Relaxed structures from a DFT study of Ba on Si's site in ZrSiO4 (I41/amd)

They can include metastable forms and reference structures, such as a clean host or a free molecule. Learned potentials proposed many of the starting structures, and made any amorphous part.

A periodic cell (BaO168Si41Zr42, charge +2, atomic moments summing to 1.7 μB), relaxed in r2SCAN with forces of up to 0.11 eV/Å left:
252
Lattice="-13.2452 0 5.988 -6.6226 -13.2452 0 3.3113 3.3113 14.9701" pbc="T T T"
O -4.592 -8.258 0.336
Si -3.322 -4.949 0.746
O -6.665 -12.863 0.953
O -9.936 -12.806 1.844
O -3.339 -6.175 1.817
O -3.303 -3.731 1.817
Ba -6.37 -10.71 2.091
Si -6.622 -4.75 2.294
Zr -3.309 -1.634 2.262
O -1.212 -1.655 2.647
O -7.798 -8.252 2.656
O -5.419 -8.162 2.676
O -5.399 -1.607 2.685
O -12.019 -11.546 3.328
O -7.844 -4.871 3.336
O -5.399 -4.874 3.333
O -7.891 -11.698 3.56
Zr -3.303 -4.947 3.748
Zr -9.871 -11.603 3.808
Si -6.62 -8.184 3.799
Zr -9.943 -4.95 3.752
Si -6.623 -1.612 3.751
O -9.923 -9.481 4.157
O -9.907 -7.051 4.171
O -3.31 -7.057 4.159
O -9.942 -2.86 4.169
O -3.303 -2.874 4.172
O -3.326 -0.445 4.196
O -13.268 -9.506 4.82
O -6.588 -9.488 4.753
O -13.256 -7.087 4.816
O -6.626 -2.835 4.824
O -6.639 -0.405 4.83
O -6.649 -6.994 4.855
O -0.055 -0.501 4.891
Zr -13.25 -11.584 5.242
Si -9.925 -8.275 5.245
Zr -13.249 -5.033 5.241
Si -9.941 -1.642 5.241
Zr -6.744 -11.656 5.312
Zr -6.627 -4.908 5.277
Si -3.318 -1.665 5.258
O -17.902 -11.629 5.747
O -15.399 -11.565 5.662
O -11.201 -11.579 5.698
O -11.16 -4.982 5.666
O -4.531 -4.962 5.662
O -2.089 -4.964 5.658
O -8.719 -4.947 5.672
O -8.776 -11.562 5.785
O -15.381 -8.307 6.327
O -11.152 -8.276 6.308
O -8.706 -8.29 6.319
O -4.536 -8.273 6.3
O -4.542 -1.662 6.324
O -2.107 -1.677 6.339
O -11.173 -1.639 6.305
O -8.73 -1.64 6.322
Si -16.598 -11.606 6.741
Zr -13.239 -8.3 6.73
Si -9.94 -4.965 6.739
Si -3.308 -4.965 6.727
Zr -13.25 -1.776 6.71
Zr -6.626 -1.641 6.75
Si -10.015 -11.577 6.799
Zr -6.624 -8.271 6.769
O -13.241 -10.37 7.165
O -6.648 -10.356 7.175
O -13.26 -6.229 7.163
O -6.623 -6.176 7.18
O -13.242 -3.802 7.17
O -6.622 -3.737 7.172
O -6.622 0.441 7.168
O -0.045 0.419 7.199
O -16.714 -10.383 7.826
O -9.928 -6.184 7.81
O -3.307 -6.189 7.793
O -3.315 -3.753 7.809
O -9.955 -3.743 7.809
O -9.931 0.441 7.832
O -3.361 0.439 7.85
O -9.994 -10.356 7.86
Si -13.196 -11.588 8.232
Si -6.631 -11.583 8.239
Zr -9.931 -8.271 8.246
Zr -3.303 -8.285 8.196
Zr -16.516 -8.243 8.24
Si -13.246 -5.018 8.243
Si -6.623 -4.958 8.248
Zr -3.315 -1.647 8.24
Zr -9.932 -1.665 8.251
O -14.463 -8.299 8.659
O -12.025 -8.281 8.654
O -7.836 -8.263 8.668
O -5.398 -8.259 8.66
O -7.841 -1.661 8.66
O -1.223 -1.678 8.669
O -12.033 -1.616 8.656
O -5.405 -1.645 8.665
O -14.412 -11.571 9.298
O -12 -11.591 9.322
O -14.471 -5.001 9.302
O -12.024 -5.005 9.304
O -7.841 -4.951 9.318
O -5.401 -4.963 9.317
O -1.217 1.67 9.32
O 1.225 1.652 9.288
O -18.461 -11.867 9.747
Si -13.236 -8.287 9.731
Si -6.615 -8.267 9.739
Zr -9.933 -4.969 9.73
Zr -3.304 -4.955 9.679
Si -13.255 -1.651 9.733
Si -6.623 -1.651 9.736
Si 0.002 -1.66 9.73
Zr -16.413 -11.615 9.769
Zr -9.918 -11.576 9.751
O -16.565 -9.499 10.142
O -3.27 -7.054 10.135
O -3.332 -2.866 10.149
O -9.916 -9.483 10.175
O -9.925 -7.049 10.156
O -9.943 -2.885 10.159
O -9.845 -0.456 10.174
O -3.298 -0.42 10.168
O -13.235 -9.505 10.802
O -6.617 -9.492 10.804
O -13.246 -7.068 10.799
O -6.617 -7.053 10.822
O -13.241 -2.904 10.772
O -6.615 -2.868 10.811
O -6.626 -0.429 10.809
O -0.007 -0.441 10.805
Si -3.293 -8.315 11.135
Si -16.558 -8.28 11.219
Si -9.924 -8.26 11.236
Zr -13.237 -4.972 11.222
Zr -6.623 -4.957 11.234
Si -9.921 -1.673 11.24
Si -3.311 -1.645 11.219
Zr -6.577 1.657 11.24
Zr 0.008 1.65 11.215
O -11.143 -4.969 11.646
O -2.068 -4.851 11.577
O -17.819 -11.58 11.734
O -15.321 -11.6 11.653
O -8.697 -4.976 11.662
O -4.522 -4.948 11.654
O -4.511 1.69 11.661
O -2.071 1.688 11.66
O -4.52 -8.312 12.217
O -15.337 -8.286 12.288
O -11.141 -8.258 12.307
O -8.701 -8.248 12.311
O -11.146 -1.654 12.303
O -8.706 -1.686 12.318
O -2.099 -1.657 12.304
O -4.522 -1.633 12.307
Si -3.265 -4.855 12.635
Zr -13.232 -8.277 12.715
Zr -6.643 -8.279 12.722
Si -9.927 -4.963 12.718
Zr -13.25 -1.679 12.73
Zr 0.006 -1.659 12.72
Zr -6.629 -1.65 12.73
Si -9.913 1.637 12.73
Si -3.288 1.721 12.721
O -13.223 -10.367 13.141
O -6.602 -10.373 13.131
O -13.236 -6.194 13.137
O -13.231 -3.759 13.135
O -6.626 -3.745 13.144
O -6.599 0.441 13.15
O -6.521 -6.19 13.201
O -0.001 0.433 13.151
O -2.89 -6.302 13.433
O -16.538 -10.379 13.775
O -9.91 -10.315 13.796
O -9.924 -6.175 13.797
O -3.326 -3.756 13.812
O -9.928 -3.75 13.795
O -9.898 0.42 13.799
O -3.294 0.499 13.786
Zr -3.321 -8.526 13.963
Zr -9.92 -8.238 14.234
Si -13.234 -4.975 14.207
Si -6.599 -4.941 14.241
Zr -9.931 -1.673 14.226
Zr -3.311 -1.51 14.181
Si -6.602 1.665 14.219
Si 0.006 1.66 14.215
O -14.456 -8.29 14.635
O -12.012 -8.256 14.639
O -12.023 -1.662 14.648
O -1.238 -1.634 14.649
O -5.342 -8.424 14.651
O -7.796 -8.247 14.659
O -3.568 -6.454 14.713
O -7.826 -1.664 14.652
O -5.382 -1.637 14.652
O -14.456 -4.973 15.27
O -12.018 -4.971 15.286
O -7.829 -4.986 15.303
O -5.406 -4.787 15.343
O -7.826 1.667 15.281
O -5.382 1.676 15.288
O -1.206 1.688 15.294
O 1.237 1.654 15.277
Si -13.234 -8.276 15.704
Si -6.57 -8.298 15.727
Zr -9.931 -4.961 15.706
Si -6.609 -1.646 15.725
Zr -9.924 1.619 15.686
Zr -3.298 1.757 15.724
Zr -3.334 -4.54 15.792
O -16.583 -9.527 16.07
O -9.92 -9.444 16.149
O -9.927 -7.028 16.148
O -9.927 -2.897 16.141
O -3.314 -2.633 16.148
O -9.929 -0.468 16.135
O -3.307 -0.283 16.149
O -13.2 -9.497 16.774
O -13.256 -7.06 16.786
O -6.435 -7.043 16.756
O -13.231 -2.878 16.795
O -6.609 -2.854 16.816
O -6.609 -0.422 16.789
Si -9.915 -8.235 17.232
Zr -13.221 -4.958 17.192
Zr -6.656 -4.951 17.228
Si -9.931 -1.682 17.213
Zr -6.607 1.66 17.203
O -11.157 -4.978 17.64
O -8.716 -4.976 17.647
O -11.15 1.561 17.596
O -8.702 1.57 17.592
O -4.531 1.707 17.652
O -15.308 -8.453 18.181
O -11.157 -8.257 18.286
O -11.154 -1.69 18.283
O -8.712 -1.687 18.285
Si -9.924 1.498 18.643
Zr -13.216 -8.282 18.672
Si -9.942 -4.987 18.71
O -13.291 -6.201 19.141
O -13.269 -3.757 19.146
O -6.643 2.894 19.141
O -9.934 2.726 19.684
O -9.927 0.333 19.766
Si -13.29 -4.978 20.216
O -12.036 -1.669 20.633

A periodic cell (BaO168Si41Zr42, charge +4), relaxed in r2SCAN with forces of up to 0.16 eV/Å left:
252
Lattice="-13.2452 0 5.988 -6.6226 -13.2452 0 3.3113 3.3113 14.9701" pbc="T T T"
O -4.571 -8.313 0.322
Si -3.316 -4.959 0.755
O -10.132 -12.805 1.826
O -3.34 -6.189 1.821
O -3.299 -3.741 1.834
Ba -5.945 -10.947 2.233
Si -6.628 -4.888 2.262
Zr -3.445 -1.661 2.264
O -1.038 0.196 2.339
O -5.446 -8.362 2.62
O -7.853 -8.249 2.63
O -5.452 -1.652 2.684
O -1.224 -1.493 2.812
O -7.955 -12.19 3.301
O -12.107 -11.562 3.344
O -7.842 -4.953 3.332
O -5.406 -4.94 3.324
Zr -10.105 -11.592 3.739
Si -6.663 -8.288 3.73
Zr -9.94 -4.964 3.756
Zr -3.319 -4.976 3.753
Si -6.668 -1.645 3.765
O -9.921 -9.514 4.151
O -9.939 -7.069 4.165
O -3.355 -7.091 4.152
O -9.939 -2.86 4.186
O -3.282 -2.858 4.151
O -3.382 -0.436 4.17
O -6.645 -9.675 4.614
O -13.274 -9.518 4.824
O -13.252 -7.091 4.818
O -6.612 -7.121 4.831
O -6.64 -2.87 4.824
O -6.642 -0.424 4.83
O 0.063 -0.464 4.943
Si -9.927 -8.293 5.232
Zr -13.252 -5.037 5.221
Zr -6.634 -4.962 5.24
Zr -13.289 -11.594 5.268
Si -3.302 -1.654 5.25
Si -9.933 -1.642 5.254
Zr -6.571 -11.648 5.468
O -8.702 -11.59 5.6
O -2.1 -4.964 5.647
O -15.42 -11.583 5.65
O -11.166 -11.579 5.671
O -11.175 -4.961 5.682
O -8.726 -4.974 5.665
O -4.538 -4.956 5.65
O -17.976 -11.608 5.878
O -15.368 -8.312 6.326
O -11.148 -8.301 6.304
O -8.692 -8.306 6.29
O -4.566 -8.324 6.306
O -11.162 -1.652 6.331
O -4.523 -1.666 6.315
O -8.72 -1.646 6.334
O -2.067 -1.645 6.304
Si -9.906 -11.583 6.712
Zr -13.241 -8.306 6.731
Si -9.943 -4.974 6.741
Si -3.317 -4.955 6.724
Zr -13.204 -1.847 6.713
Zr -6.608 -1.663 6.745
Si -16.578 -11.633 6.758
Zr -6.633 -8.245 6.784
O -6.637 -3.748 7.147
O -13.253 -10.387 7.163
O -6.605 -10.368 7.203
O -13.253 -6.221 7.15
O -6.636 -6.182 7.156
O -13.281 -3.78 7.209
O -6.619 0.434 7.162
O 0.02 0.44 7.262
O -9.885 -10.368 7.788
O -9.933 -6.198 7.804
O -3.326 -6.18 7.781
O -9.953 -3.749 7.812
O -3.306 -3.731 7.793
O -3.261 0.444 7.781
O -16.615 -10.416 7.863
O -9.934 0.417 7.852
Si -13.17 -11.601 8.235
Zr -16.53 -8.253 8.23
Zr -9.94 -8.284 8.23
Zr -3.312 -8.267 8.214
Si -6.637 -4.958 8.229
Zr -3.302 -1.635 8.236
Si -6.583 -11.566 8.319
Si -13.255 -5.043 8.255
Zr -9.879 -1.683 8.259
O -12.036 -8.303 8.647
O -12.049 -1.592 8.629
O -14.474 -8.31 8.663
O -7.843 -8.271 8.658
O -5.411 -8.266 8.669
O -7.824 -1.652 8.667
O -1.203 -1.655 8.679
O -5.393 -1.637 8.654
O -14.377 -11.601 9.324
O -11.957 -11.591 9.297
O -14.481 -5.018 9.306
O -12.03 -5.008 9.305
O -7.856 -4.956 9.3
O -5.414 -4.959 9.286
O -1.187 1.683 9.357
O 1.263 1.685 9.367
O -18.459 -11.993 9.697
Zr -9.884 -11.575 9.725
Si -13.245 -8.309 9.731
Si -6.632 -8.269 9.744
Zr -9.937 -4.985 9.737
Zr -3.32 -4.921 9.687
Si -6.599 -1.642 9.741
Si -13.126 -1.636 9.829
Si 0.011 -1.642 9.764
Zr -16.323 -11.635 9.867
O -9.938 -9.494 10.147
O -9.953 -7.062 10.148
O -3.307 -7.015 10.12
O -3.309 -2.834 10.141
O -3.294 -0.402 10.144
O -16.589 -9.538 10.161
O -9.959 -2.88 10.16
O -9.868 -0.46 10.203
O -13.244 -9.524 10.807
O -6.636 -9.484 10.825
O -13.256 -7.084 10.797
O -6.648 -7.047 10.806
O -13.229 -2.914 10.771
O -6.617 -2.861 10.804
O -6.607 -0.421 10.811
O 0.023 -0.419 10.833
Si -16.587 -8.304 11.226
Si -9.961 -8.277 11.221
Si -3.319 -8.242 11.155
Zr -13.245 -5.014 11.231
Zr -6.635 -4.95 11.212
Si -3.303 -1.617 11.22
Si -9.917 -1.689 11.268
Zr -6.523 1.649 11.266
Zr 0.026 1.665 11.285
O -4.546 -4.875 11.598
O -2.092 -4.876 11.599
O -15.265 -11.608 11.717
O -11.162 -4.966 11.653
O -8.724 -4.966 11.65
O -4.485 1.684 11.659
O -2.052 1.681 11.676
O 2.11 1.731 11.731
O -17.72 -11.584 11.795
O -4.553 -8.244 12.228
O -15.36 -8.289 12.285
O -11.173 -8.279 12.299
O -8.74 -8.269 12.295
O -11.147 -1.67 12.329
O -8.7 -1.68 12.332
O -4.522 -1.607 12.296
O -2.086 -1.604 12.299
Si -3.32 -4.853 12.64
Zr -13.259 -8.292 12.723
Zr -6.693 -8.273 12.71
Si -9.941 -4.959 12.725
Zr -6.613 -1.654 12.736
Zr -0.001 -1.654 12.744
Si -3.272 1.705 12.733
Zr -13.232 -1.703 12.806
Si -9.852 1.645 12.817
O -13.249 -6.199 13.139
O -13.245 -3.765 13.14
O -6.655 -3.743 13.135
O -13.226 -10.374 13.169
O -6.619 -10.359 13.191
O -6.593 -6.191 13.151
O -6.589 0.437 13.172
O 0.056 0.443 13.198
O -3.313 -6.105 13.658
O -9.916 -10.332 13.811
O -9.945 -6.178 13.797
O -9.934 -3.747 13.807
O -3.317 -3.658 13.751
O -3.303 0.49 13.807
O -16.482 -10.367 13.852
O -9.868 0.424 13.869
Zr -3.399 -8.162 13.978
Zr -9.96 -8.249 14.22
Si -13.247 -4.983 14.217
Si -6.651 -4.957 14.204
Zr -3.311 -1.552 14.202
Si -6.614 1.655 14.245
Zr -9.911 -1.663 14.258
Si 0.03 1.666 14.265
O -14.475 -8.273 14.634
O -12.037 -8.274 14.646
O -7.851 -8.213 14.63
O -5.397 -8.399 14.655
O -12.015 -1.66 14.677
O -7.828 -1.652 14.666
O -5.388 -1.647 14.659
O -1.224 -1.633 14.654
O -14.469 -4.965 15.278
O -12.033 -4.966 15.294
O -7.848 -4.99 15.301
O -5.417 -4.892 15.259
O -1.215 1.642 15.314
O -7.825 1.651 15.332
O -5.397 1.668 15.316
O 1.242 1.684 15.379
Zr -3.361 -4.734 15.608
Si -13.26 -8.273 15.709
Si -6.649 -8.292 15.711
Zr -9.949 -4.96 15.716
Si -6.61 -1.646 15.733
Zr -3.338 1.701 15.719
O -3.735 -6.894 15.767
Zr -9.903 1.662 15.777
O -16.555 -9.478 16.125
O -9.964 -7.045 16.147
O -3.301 -2.785 16.144
O -9.953 -9.479 16.154
O -9.926 -2.875 16.159
O -9.931 -0.423 16.198
O -3.322 -0.369 16.157
O -13.259 -9.486 16.797
O -13.263 -7.055 16.787
O -6.542 -7.086 16.804
O -13.24 -2.862 16.819
O -6.616 -2.869 16.805
O -6.619 -0.431 16.815
Si -9.994 -8.259 17.211
Zr -13.254 -4.951 17.202
Zr -6.646 -4.95 17.207
Si -9.933 -1.661 17.237
Zr -6.628 1.656 17.234
O -11.17 -4.977 17.645
O -8.722 -4.995 17.648
O -8.709 1.726 17.709
O -4.564 1.69 17.663
O -15.364 -8.261 18.255
O -11.2 -8.272 18.294
O -11.148 -1.674 18.318
O -8.718 -1.675 18.315
Zr -13.246 -8.273 18.666
Si -9.949 -4.995 18.709
Si -9.921 1.718 18.785
O -13.304 -6.211 19.142
O -13.259 -3.756 19.155
O -6.656 2.911 19.178
O -9.915 0.445 19.818
O -9.933 2.904 19.944
Si -13.273 -4.987 20.209
O -12.018 -1.662 20.657

A periodic cell (BaO168Si41Zr42, charge -1, atomic moments summing to 0.9 μB), relaxed in r2SCAN with forces of up to 0.10 eV/Å left:
252
Lattice="-13.2452 0 5.988 -6.6226 -13.2452 0 3.3113 3.3113 14.9701" pbc="T T T"
O -4.479 -8.105 0.274
O -6.031 -10.137 0.682
Si -3.303 -4.965 0.746
O -6.555 -12.832 0.902
O -9.946 -12.814 1.837
O -3.29 -6.179 1.825
O -3.307 -3.743 1.816
Ba -7.267 -10.949 2.25
Si -6.61 -4.933 2.24
Zr -3.293 -1.654 2.256
O -7.819 -8.27 2.624
O -5.394 -8.26 2.65
O -5.399 -1.661 2.663
O -1.227 -1.614 2.712
O -12.071 -11.599 3.343
O -7.831 -4.965 3.309
O -5.394 -4.956 3.311
Si -6.606 -8.242 3.726
Zr -9.925 -4.969 3.74
Zr -3.297 -4.98 3.73
Si -6.61 -1.651 3.745
O -8.073 -12.199 3.809
Zr -10.051 -11.646 3.92
O -9.894 -9.513 4.178
O -9.913 -7.074 4.163
O -3.313 -7.061 4.168
O -9.912 -2.891 4.158
O -3.295 -2.907 4.179
O -3.483 -0.487 4.216
O -13.239 -9.503 4.816
O -6.686 -9.51 4.757
O -13.236 -7.062 4.816
O -6.615 -7.05 4.813
O -6.613 -2.874 4.812
O -6.618 -0.436 4.825
O 0.117 -0.536 4.928
Si -9.917 -8.288 5.247
Zr -6.616 -4.959 5.235
Si -9.917 -1.663 5.224
Zr -6.574 -11.678 5.318
Zr -13.293 -11.591 5.265
Zr -13.237 -4.956 5.262
Si -3.34 -1.704 5.266
O -17.698 -11.703 5.551
O -15.327 -11.586 5.69
O -11.204 -11.59 5.743
O -11.138 -4.977 5.657
O -8.707 -4.972 5.658
O -4.53 -4.972 5.66
O -2.083 -4.981 5.658
O -8.749 -11.493 5.844
O -15.307 -8.293 6.296
O -11.145 -8.289 6.309
O -8.713 -8.275 6.333
O -4.538 -8.3 6.304
O -11.132 -1.671 6.289
O -8.703 -1.653 6.302
O -2.101 -1.648 6.313
O -4.542 -1.716 6.356
Si -16.584 -11.606 6.734
Zr -13.234 -8.279 6.741
Zr -6.631 -8.298 6.731
Si -9.925 -4.962 6.734
Si -3.306 -4.974 6.722
Zr -13.227 -1.531 6.694
Si -9.989 -11.564 6.834
Zr -6.633 -1.657 6.75
O -6.632 -6.201 7.149
O -6.637 -3.757 7.149
O -13.255 -10.37 7.174
O -6.608 -10.364 7.185
O -13.236 -6.196 7.165
O -13.241 -3.752 7.156
O -6.638 0.432 7.177
O -0.001 0.411 7.219
O -16.617 -10.358 7.768
O -9.931 -6.181 7.807
O -3.309 -6.194 7.791
O -3.298 -3.755 7.798
O -9.925 -3.745 7.807
O -9.958 0.428 7.811
O -10.028 -10.348 7.897
O -3.368 0.439 7.867
Zr -16.557 -8.291 8.218
Zr -3.313 -8.286 8.228
Si -13.238 -4.959 8.225
Si -6.634 -4.979 8.216
Zr -9.949 -1.642 8.232
Zr -3.313 -1.648 8.244
Si -13.274 -11.59 8.252
Zr -9.937 -8.263 8.255
Si -0.005 1.66 8.254
O -14.468 -8.28 8.657
O -12.025 -8.268 8.664
O -7.844 -8.282 8.663
O -5.404 -8.281 8.651
O -7.849 -1.665 8.658
O -5.408 -1.661 8.671
O -1.22 -1.663 8.659
O -12.017 -1.649 8.658
O -14.482 -11.587 9.318
O -12.045 -11.596 9.322
O -14.457 -4.981 9.303
O -12.019 -4.98 9.304
O -7.845 -4.975 9.299
O -5.407 -4.972 9.271
O -1.23 1.671 9.319
O 1.225 1.661 9.309
O -18.63 -11.666 9.58
Si -13.25 -8.28 9.728
Si -6.619 -8.28 9.728
Zr -9.937 -4.957 9.725
Zr -3.31 -4.955 9.686
Si -13.226 -1.658 9.739
Si -6.634 -1.657 9.733
Si 0.002 -1.653 9.726
Zr -16.686 -11.607 9.776
Zr -9.956 -11.576 9.768
O -16.559 -9.498 10.148
O -3.329 -7.049 10.136
O -3.301 -2.855 10.134
O -9.927 -9.482 10.185
O -9.929 -7.046 10.16
O -9.935 -2.889 10.165
O -9.919 -0.458 10.179
O -3.303 -0.423 10.167
O -13.241 -9.494 10.805
O -6.621 -9.495 10.804
O -13.25 -7.064 10.802
O -6.615 -7.056 10.793
O -13.246 -2.915 10.781
O -6.635 -2.878 10.801
O -6.625 -0.443 10.809
O 0 -0.432 10.796
Zr -13.267 -11.593 11.211
Si -16.56 -8.287 11.22
Si -9.924 -8.258 11.24
Si -3.325 -8.274 11.201
Zr -13.239 -4.976 11.216
Zr -6.628 -4.962 11.205
Si -9.923 -1.674 11.243
Si -3.3 -1.647 11.223
Zr 0.006 1.66 11.226
O -4.542 -4.867 11.559
O -2.086 -4.906 11.586
O -15.312 -11.595 11.681
O -11.149 -4.973 11.657
O -8.711 -4.963 11.651
O -4.531 1.669 11.66
O -2.087 1.673 11.666
O -17.754 -11.603 11.803
O -15.342 -8.284 12.297
O -11.147 -8.259 12.307
O -8.703 -8.257 12.308
O -4.544 -8.291 12.27
O -11.123 -1.696 12.338
O -8.697 -1.672 12.311
O -4.521 -1.641 12.291
O -2.078 -1.638 12.292
Si -3.327 -4.907 12.624
Zr -13.246 -8.286 12.717
Zr -6.607 -8.268 12.727
Si -9.927 -4.969 12.723
Zr -13.232 -1.687 12.736
Zr -6.614 -1.657 12.72
Zr 0.019 -1.646 12.714
Si -3.31 1.681 12.727
Si -9.87 1.645 12.78
O -13.231 -10.366 13.149
O -13.232 -6.202 13.143
O -6.622 -6.183 13.126
O -13.234 -3.765 13.14
O 0.009 0.447 13.145
O -6.599 -10.358 13.154
O -6.602 -3.749 13.151
O -6.605 0.429 13.15
O -3.4 -6.147 13.613
O -3.301 -3.69 13.715
O -16.49 -10.373 13.838
O -9.931 -10.349 13.799
O -9.925 -6.187 13.8
O -9.916 -3.762 13.808
O -9.866 0.42 13.842
O -3.304 0.46 13.795
Zr -3.238 -8.331 14.141
Zr -9.941 -8.271 14.222
Si -13.232 -4.983 14.21
Si -6.608 -4.978 14.212
Zr -9.917 -1.671 14.232
Zr -3.298 -1.6 14.206
Si -6.6 1.655 14.213
Si 0.012 1.663 14.224
O -14.468 -8.272 14.639
O -12.025 -8.275 14.643
O -7.852 -8.28 14.647
O -7.822 -1.672 14.647
O -5.384 -1.653 14.64
O -1.209 -1.644 14.637
O -5.392 -8.209 14.701
O -12.014 -1.67 14.656
O -14.455 -4.975 15.27
O -12.014 -4.972 15.286
O -7.824 -4.981 15.294
O -5.384 -5.001 15.28
O -7.813 1.651 15.29
O -5.381 1.656 15.287
O -1.217 1.665 15.285
O 1.221 1.656 15.298
Zr -3.253 -4.846 15.542
Si -13.249 -8.276 15.71
Si -6.659 -8.289 15.733
Zr -9.924 -4.973 15.719
Si -6.601 -1.661 15.713
Zr -9.915 1.637 15.719
Zr -3.294 1.676 15.727
O -16.565 -9.502 16.134
O -9.942 -9.489 16.149
O -9.933 -7.057 16.15
O -3.29 -2.817 16.113
O -9.922 -0.467 16.142
O -3.304 -0.401 16.142
O -9.917 -2.896 16.151
O -13.241 -9.502 16.772
O -13.242 -7.052 16.775
O -6.63 -7.076 16.834
O -13.239 -2.873 16.78
O -6.6 -2.885 16.782
O -6.599 -0.446 16.786
Si -9.957 -8.275 17.222
Zr -13.238 -4.963 17.198
Zr -6.631 -4.954 17.215
Si -9.919 -1.675 17.223
Zr -6.602 1.648 17.201
O -11.14 -4.979 17.634
O -8.702 -4.977 17.648
O -11.149 1.586 17.596
O -8.697 1.585 17.593
O -4.516 1.662 17.64
O -15.323 -8.274 18.225
O -11.176 -8.273 18.288
O -11.143 -1.664 18.285
O -8.694 -1.675 18.286
Zr -13.241 -8.29 18.694
Si -9.928 -4.969 18.716
Si -9.922 1.588 18.658
O -13.256 -6.176 19.131
O -13.185 -3.735 19.091
O -6.592 2.849 19.099
O -9.923 2.85 19.632
O -9.924 0.405 19.757
Si -13.199 -4.937 20.179
O -12.023 -1.662 20.627
